Calculated properties

La2RuGe (space group Amm2, orthorhombic) was studied in optB88-vdW, where its volume equals 25.2 Å³ per atom.

TiPd4 (space group I4/m, tetragonal) was studied in HSEsol, where its volume equals 14.4 Å³ per atom.

HgZn2CdSSe3 (space group Cm) (+0.75% biaxial strain in the (001) plane) was studied in DFT-PBEsol, where its volume equals 24.5 Å³ per atom.

Within DFT (r2SCAN), silver carbonate (Ag2CO3) (space group P21/m, monoclinic) (P = 5 GPa) is found to have a volume of 11.5 Å³ per atom. Experiment gives Ag2CO3 (P21/m) at ambient pressure a volume of 12.57 Å³/atom (diffraction).

Hf2ZrIr6Pt3 (space group C2/m) was studied in hybrid DFT (HSE06), where its volume equals 15.4 Å³ per atom.

Within DFT (r2SCAN), GaAl3As3Sb (space group Cm, monoclinic) is found to have a volume of 24.3 Å³ per atom.

Within DFT-PBEsol, Mo2P3 (space group P-6m2, hexagonal) (+0.75% equibiaxial strain in (0001)) is found to have a volume of 15.4 Å³ per atom.

NaHS (space group I4/m) (-1.2% biaxial strain in the (001) plane) was studied in DFT (r2SCAN), where its volume equals 17.0 Å³ per atom.

Within DFT-PBEsol, CdMg4S2Te3 (space group Cm) is found to have a volume of 28.8 Å³ per atom.

Sn2ZrS3Se3 (space group P3m1, trigonal) (P = 2 GPa) was studied in HSE06+D3(BJ), where its volume equals 21.9 Å³ per atom.

Nd3InN (space group Pm-3m, cubic) was studied in MACE-MPA-0 (machine-learned potential), where its volume equals 25.1 Å³ per atom. Measurements on it find a volume of 24.70 Å³/atom (diffraction).

ZrNb3C3 (space group R3m, rhombohedral) (P = 3 GPa) was studied in hybrid DFT (HSE06), where its volume equals 12.6 Å³ per atom.